Simulation summary

formula; space group; case; experiment; functional; remark; volume [Å³/atom]
Sc2HfZr2Co2; P1; +1% uniaxial strain along [100]; -; r2SCAN; -; 19.5
WTi3S7Te; Pm; -; -; r2SCAN+rVV10; -; 20.1
LaBiO3; C2/m; -; -; r2SCAN; -; 18.2
Zr4NiGe; P4/mcc; at 6 GPa; -; PBEsol; -; 17.9
TiIr2Al5; I4/mmm; -; -; r2SCAN+rVV10; -; 14.8
PtP; R-3m; -4.5% biaxial strain in the (0001) plane; -; PET-MAD-S 1.6 (machine-learned potential); -; 17.0
Mg7Sn; P-6m2; -; -; LDA; -; 21.7
URuAl5; P4/mmm; -; -; PBEsol; not the ground state; 17.7
CoAg2CuSn4; P3m1; -; -; PBEsol; -; 19.7
TlHBr2; I4/mcm; -; -; HSE06; -; 29.4
C14H16Cl2N2O6; P-1; +2.4% biaxial strain in the (100) plane; unstrained C14H16Cl2N2O6 (P-1): volume = 9.91 Å³/atom (180 K, diffraction); PET-MAD-S 1.6+D3(BJ) (machine-learned potential); -; 9.8
antiperovskite Ba3SnO; Pm-3m; -1.5% biaxial strain in the (001) plane; unstrained Ba3SnO (Pm-3m): volume = 32.34 Å³/atom (diffraction); r2SCAN; -; 32.0
CaNi2As2; P4/nmm; -; -; PBEsol; -; 15.9
H4CdO2F2; C2/m; -; -; r2SCAN+rVV10; -; 9.4
Mg2Zn3S5; Imm2; -; -; MACE-MPA-0 (machine-learned potential); -; 21.4
perovskite rubidium calcium hydride; -; +0.8% biaxial strain in the (001) plane; unstrained RbCaH3 (Pm-3m): volume = 18.80 Å³/atom (diffraction); r2SCAN; -; 18.7
Cd4MgHgSe4Te2; Pmm2; at 3 GPa; -; PBEsol; -; 28.3
BaNiS2O8; R-3; -; -; PBEsol; -; 12.2
Co2Al3; P-3m1; -; -; r2SCAN; -; 13.3
V4Ru8Ga3Si; Pmmm; -; -; r2SCAN; -; 13.2
Hf2PdS6; P-1; -; -; HSE06+D3; -; 21.0
C16H2Br2F10N4; P-1; at 6 GPa; C16H2Br2F10N4 (P-1) at ambient pressure: volume = 12.45 Å³/atom (100 K, diffraction); r2SCAN+D4; -; 9.9
Ag5Cu; P4/mmm; -; -; PBEsol; -; 15.8
Ge4Se3Te; Pm; +0.8% uniaxial strain along [010]; -; rev-vdW-DF2; -; 24.8
Li7Cu; Cmmm; -; -; HSE06; doubtful: it relaxed to a cell whose proportions differ from the given one's by over 8%; 18.2
V4AlB5; Amm2; at 4.5 GPa; -; PET-OMAD-S (machine-learned potential); -; 9.1
AsS2; P-3m1; -; -; r2SCAN; -; 21.1
RhPbS; P21/c; -; -; LDA; -; 19.0
Mg4Ge3Se5Te2; R3m; -; -; r2SCAN; -; 22.8
Cs3Rb3Bi2; P3m1; -0.8% biaxial strain in the (0001) plane; -; PBEsol; -; 52.0
CrAsS2; C2/m; -; -; HSE12s; -; 19.2
C6H4BBrO2; C2/c; -2.25% biaxial strain in the (001) plane; unstrained C6H4BBrO2 (C2/c): volume = 12.09 Å³/atom (120 K, diffraction); r2SCAN+D3(BJ); -; 11.3